Calculated properties

## Mg$_4$Nb$_2$O$_9$ (P$\bar{3}$c1)
HSE06 results
calculated bandgap: 5.3 eV

## chalcopyrite AgGaTe$_2$
HSEsol results
calculated bandgap: 1.2 eV
experimental value: band gap = 1.36 eV

## Ni3GeS (Pmc21)
PBEsol results
calculated bandgap: 0.0 eV

## Si$_2$ON$_2$ (Cmc2$_1$)
HSE06 results
calculated bandgap: 6.6 eV

## AuAlTe2 (Ibam)
HSE06 results
calculated bandgap: 1.4 eV

## ZnInAlO4 (Cmcm)
HSE06 results
calculated bandgap: 3.3 eV

## CuIn2PSe2 (I-4m2)
HSE06+D3 results
calculated bandgap: 1.0 eV

## MgCdZn$_2$Se$_4$ (I$\bar{4}$)
DD-RSH-CAM with spin-orbit coupling results
calculated bandgap: 3.0 eV

## chalcopyrite AgInS$_2$ (I$\bar{4}$2d)
HSE06 results
calculated bandgap: 1.5 eV
experimental value: band gap = 1.9 eV (chalcopyrite)

## ordered Ta$_{0.25}$Nb$_{0.75}$ (Fm$\bar{3}$m)
r2SCAN results
calculated bandgap: 0.0 eV

## Ca2CdP2 (Cmc21)
HSE06 results
calculated bandgap: 2.0 eV
experimental value: optical gap = 1.98 eV (at an unstated temperature, by optical measurements)

## ZnSe (P6$_2$22)
HSE06+D3 results
calculated bandgap: 1.9 eV
experimental value: ZnSe (F-43m): band gap = 2.58 eV (298 K, direct)